Simulation summary

With PET-MAD-S 1.6 (machine-learned potential), we obtain for HfBa2STe2Se [Immm, orthorhombic] a min. optical phonon freq. at Γ (imag. as negative) of 46.82 1/cm.

Calculations on ZnNiFe2C [P4/mmm, tetragonal] (moments aligned in the same direction) with GGA-PBEsol yield a net magnetic moment μ of 0.5 μ_B/atom.

With GGA-PBEsol, we obtain for ordered Ge0.5Sn0.5Te [P4/mmm, tetragonal] an elastic stiffness coefficient c44 of 21.00 GPa, a Poisson's ratio (Hill) of 0.214, a polycrystalline longitudinal sound velocity of 3.905 km s⁻¹, a shear sound speed (polycrystalline) of 2.356 km s⁻¹ and a Debye temperature derived from elastic moduli of 253.8 K.

With HSE06+D3, we obtain for rhombohedral Bi2Se3 (+1.5% strain applied along the [1-100] axis) a lattice parameter a of 4.176 Å, a c-axis lattice parameter of 29.36 Å, a mass density of 7.425 g/cm³, a mean NN distance of 2.886 Å, a smallest first-neighbour distance of bismuth of 2.840 Å and a distance from bismuth to the furthest atom in its first coordination sphere of 3.076 Å. When unstrained Bi2Se3 (R-3m) is measured, a = 4.156, c = 28.736 Å (powder X-ray diffraction) and the density is 7.702 g/cm³ (293 K).

With SevenNet-l3i5 (machine-learned potential), we obtain for Nb2ZrSi3Ge3 [C2, monoclinic] a min. optical phonon freq. at Γ (imag. as negative) of 115.4 1/cm.

Calculations on C6H6 [Pbca, orthorhombic] (+2.25% (010) biaxial strain, out-of-plane dimension fixed) with HSE06+D3(BJ) (remark: doubtful: the cell isn't fully relaxed) yield an average electron effective mass of 1.82 m_e.

Calculations on Mg3Ti5 [Cmmm, orthorhombic] with r2SCAN+SOC yield a formation enthalpy of 0.2 eV atom⁻¹.

Calculations on CaSe [P6_3/mmc, hexagonal] with HSE06 yield a calculated E_gap of 2.5 eV. Experiment gives CaSe (NaCl type, Fm-3m) a band gap of 3.85 eV (single crystal, 2 K, indirect, X conduction band to Gamma valence band).

Calculations on InSnAu2Co [P3m1, trigonal] (AFM, alternating (10-11) planes) with r²SCAN yield a net magnetic moment μ of 0.0 μ_B/atom.

Calculations on CuCNTe [P6_3mc, hexagonal] with SCAN+rVV10 yield a strong-absorption onset (α = 10 μm⁻¹) of 2.969 eV, a reflectance at 589 nm of 19.71 %, an index of refraction at 589 nm of 2.572, an optical extinction coefficient at a wavelength of 589 nm of 0.230, an index of refraction at 193 nm of 1.962 and an optical extinction coefficient at a wavelength of 193 nm of 1.113.

Calculations on Lu2ZnSi [P4/mmm] with SevenNet-0 (machine-learned potential) yield a shear modulus (VRH average) of 20.35 GPa, a Hill-averaged Young's modulus of 56.01 GPa, an elastic stiffness coefficient c11 of 101.4 GPa, an elastic stiffness coefficient c12 of 56.15 GPa, an elastic stiffness coefficient c13 of 67.36 GPa and an elastic stiffness coefficient c33 of 95.96 GPa.

Calculations on PSeO [I4/mmm] with GGA-PBEsol yield a formation enthalpy of -0.2 eV atom⁻¹.